Simulation summary

Formula; Symmetry; Case; Method; Remark; Result; measured
ordered Ga0.25Al0.75N; No. 38; -; HSEsol; -; theoretical VBM–CBM gap 4.3 eV; Ga0.25Al0.75N (alloy, wurtzite, P63mc): band gap = 5.25 eV (film, 300 K, deep-UV photoluminescence)
Mg4ZnCdS6; No. 12; at 20 GPa; r2SCAN; -; εs 12; -
TlIn3H4S4; No. 1; -; rVV10; -; "hole effective mass (harmonic mean over directions) 1.606 m₀; modulus of rigidity (Hill average) 7.79 GPa; isotropic Young's modulus in the Voigt–Reuss–Hill (VRH) scheme 19.90 GPa; frequency of the highest optical mode at Γ in the computed cell 4265 cm-1; ΔH_mix relative to InHS (P-1) and TlHS (P-1) -3.882 meV per atom; Poisson's ratio νH in the Hill approximation 0.278"; -
Mg2CdTe3; Cmc21; -; WC; -; atomic volume 34 Å³ per atom; -
pyrite-type ZnO2; -; +1% biaxial strain in the (110) plane, other dimensions held; PET-OMat-S+D3(BJ) (machine-learned potential); -; "energy difference ΔE with respect to the unstrained lattice 1.975 meV per atom; mean biaxial stress (tension positive) 3.139 GPa"; -
ferroselite (FeSe2); -; +2% biaxial strain in the (010) plane; r2SCAN; -; "lowest zone-center optical phonon frequency (negative if imaginary) 149.4 cm-1; κl,avg (300 K) 20.54 W m⁻¹ K⁻¹; directionally averaged lattice thermal conductivity at 300 K without isotope scattering 24.12 W m⁻¹ K⁻¹"; unstrained FeSe2 (Pnnm): thermal conductivity = 7.96 W/(m K) (polycrystal, 99.7% dense, 300 K, less the electrons' part, laser flash)
SmGaSe2; No. 6; -; PBEsol; -; ⟨dNN⟩ (Sm site, 9-fold coordination) 3.038 Å; -
CrAl; Pm-3m; -; LDA+SOC; not the ground state; magnetic moment 1.3 μB per atom; -
ordered Cs2NaAs0.5P0.5; No. 187; -; r2SCAN; -; atomic volume 40 Å³ per atom; -
LaPt2GaGe; No. 107; -; PET-OMAD-S (machine-learned potential); -; formation energy from the elements -0.9 eV/atom; -
NbMoSe3Te; No. 156; -; rVV10; without LO-TO splitting; highest Γ-point phonon frequency 288 cm-1; -
GaHCl; I4/mmm; -; DD-r2SCANH; -; theoretical VBM–CBM gap 5.1 eV; -